Calculated properties

Within optB86b-vdW, Li₂TaNbS₆ (R3) (biaxially strained by +2% in the (0001) plane) is found to have a calculated bandgap energy of 0.90 eV. Hf₂Ti₂TaN₅ (Imm2) was studied in HSE06, where its calculated bandgap energy equals 0.00 eV. Within PBEsol, AlGaPSb (Pm) is found to have a calculated bandgap energy of 0.32 eV. Within r2SCAN, cubic perovskite SrNbO3 (Pm-3m) (-2.25% biaxial strain in the (001) plane, other dimensions held) is found to have a calculated bandgap energy of 0.00 eV. Within GW (G0W0@PBE), Al4Se3S (P3m1) (-1.5% biaxial strain in the (0001) plane) is found to have a calculated bandgap energy of 2.19 eV. Ta₃W₂C₅ (R-3m) (under 4 GPa) was studied in PBEsol, where its calculated bandgap energy equals 0.00 eV. Within WC, Ta₂GeSn (P3m1) is found to have a calculated bandgap energy of 0.00 eV. FeCo₂Pd₅ (Pm) was studied in PBE, where its calculated bandgap energy equals 0.00 eV. Within PBE+D3(BJ), In₄Te₂SeS (P3m1) (ordered P3m1 structure with 0% unlike-atom pairs) is found to have a calculated bandgap energy of 0.25 eV. Ga₆Se₇ (P2₁/m) (under 4 GPa) was studied in LDA, where its calculated bandgap energy equals 0.00 eV. When In0.5Ga0.5N (alloy, wurtzite, P63mc) is measured, the band gap is 1.75 eV (film, 295 K, optical absorption). InGaN2 (P3m1) (+2.4% uniaxial strain along [1-100]) was studied in PBE (remark: doubtful: the gap is so narrow that the bands may be crossed or inverted), where its calculated bandgap energy equals 0.06 eV. Within GW (G0W0@PBEsol), Cu₂InAlO₄ (P2/m) is found to have a calculated bandgap energy of 2.25 eV. KLiTa₂O₆ (Pmm2) was studied in HSE06@PBE, where its calculated bandgap energy equals 4.01 eV. Within PBEsol, TaMoC₂ (R-3m) is found to have a calculated bandgap energy of 0.00 eV. Sn₃SO₆ (Cmcm) was studied in HSE06@PBE, where its calculated bandgap energy equals 3.44 eV. In experiments on GaAl3O6 (alloy, R-3c), the band gap is 7.88 eV (film, XPS energy-loss onset). Within PBE+D3, GaAl₃O₆ (R3) (biaxially strained by -2.4% in the (0001) plane) is found to have a calculated bandgap energy of 4.86 eV.